DFT results

formula  space group  system  functional  remark  shear sound speed (polycrystalline) [km/s]  Debye temperature from elastic constants [K]  expt.
CoMoSi  F-43m  -  DFT (PBEsol)  -  3.499  486.6  -
SnZrSrBaO6  P4/nmm  -  rigid-ion Morse (force field)  -  3.981  543.6  -
Al3As2Sb  P3m1  -  DFT (PBE)  -  3.073  343.8  -
InAl5P6  P31m  -  r2SCAN meta-GGA  -  4.080  487.5  -
wurtzite AlSb  -  -  r2SCAN meta-GGA  -  2.759  295.3  AlSb (F-43m): transverse speed of sound 2.84 km/s; AlSb (zincblende, F-43m): Debye temperature 292 K (300 K)
CrB-type IrTh  -  -  r2SCAN meta-GGA  -  1.220  144.2  Debye temperature 176.6 K (orthorhombic, calorimetric, relaxation calorimetry)
Ni  -  relaxed from Fmmm  DFT (PBE)  -  3.250  487.1  transverse speed of sound 2990 m/s (polycrystal, unmagnetized), Debye temperature 390 K (fcc)
GaBN2  P3m1  -  DFT (PBEsol)  -  5.121  829.0  -
ordered Si0.5Sn0.5  P6_3mc  -  DFT (PBEsol)  -  2.884  317.9  -
MnMgSeTe  Pmm2  -  DFT (PBEsol)  not the ground state  1.714  188.8  -
HfNb  P21/m  -  vdW-DF  -  1.756  214.7  -
ordered Si0.5Ge0.5  Pm  -  GFN1-xTB (tight binding)  -  3.246  378.3  -
rutile-type CoF2  -  constrained to the MnF2 lattice  DFT (PBEsol)  -  2.361  336.1  unstrained CoF2 (P42/mnm): Debye temperature 428 K (from elastic constants); unstrained CoF2 (rutile, P42/mnm): transverse speed of sound 2.922 km/s (298 K, isotropic Hill average from single-crystal elastic constants, resonance)
CuAuTl2O2  C2/m  -  DFT (PBEsol)  -  0.680  82.72  -
AlN  P63/mmc  started as NiAs type  DFT (PBEsol)  -  6.840  1104  AlN (P63mc): transverse speed of sound 6280 m/s, or 6.28 km/s (ceramic), Debye temperature 1150 K (298 K)
Si-III  -  -  SCC-DFTB (tight binding)  -  4.696  587.8  Debye temperature 517 K (polycrystal, calorimetric, low-temperature heat capacity); Si (Fd-3m): transverse speed of sound 5.35 km/s (298 K, isotropic average from elastic moduli)
dhcp Al  -  -  DFT (PBEsol)  -  3.300  434.9  Al (fcc, Fm-3m): transverse speed of sound 3100 m/s (293 K); Al (phase not stated): Debye temperature 405 K (78 to 293 K, diffraction, x-ray Debye-Waller factor)
Cu  -  -  DFT (PBE)  -  2.444  358.5  transverse speed of sound 2270 m/s (298 K, rolled), Debye temperature 340 K (approximate value)
Zn6MgO7  Imm2  -  PBE+D3(BJ)  -  2.707  395.9  -
Al2Ga3InP6  P-4m2  -  DFT (PBEsol)  -  3.524  422.5  -
Ni5PtFeMn  Imma  -  PET-OMat-S (machine-learned potential)  -  2.969  431.8  -
HfSnSi2O8  Immm  -  DFT (PBE)  -  4.366  664.8  -
AlGaYN3  Cm  -  DFT (PBE)  -  3.723  526.1  -
ZrSi2  Fddd  -  DFT (PBE)  -  4.483  576.9  ZrSi2 (Cmcm): Debye temperature 678 K
zinc-blende GaAs  F-43m  -  PET-OMat-S (machine-learned potential)  -  2.758  316.2  transverse speed of sound 3.35 km/s (single crystal, 300 K, piezoelectrically active shear mode), Debye temperature 344 K (0 K)
ordered Mg0.25Cd0.25Zn0.5O  Pm  -  DFT (PBEsol)  -  2.471  354.4  -
In2ScYN4  C2  -  PET-OMat-S (machine-learned potential)  -  3.758  526.7  -
InAl2Ga3N6  P31m  -  DFT (PBEsol)  -  4.270  624.2  -
Mo2Nb  Fmmm  -  DFT (PBE)  -  3.183  417.0  -
Al2GaScO6  R32  R32-type order, 75% pairs of dissimilar atoms  SevenNet-l3i5 (machine-learned potential)  -  4.657  722.2  -
BAlAsSb  R3m  -  PBE+D3  -  3.448  411.4  -
RbInBr4  P21/c  -  DFT (PBEsol)  -  1.263  129.7  -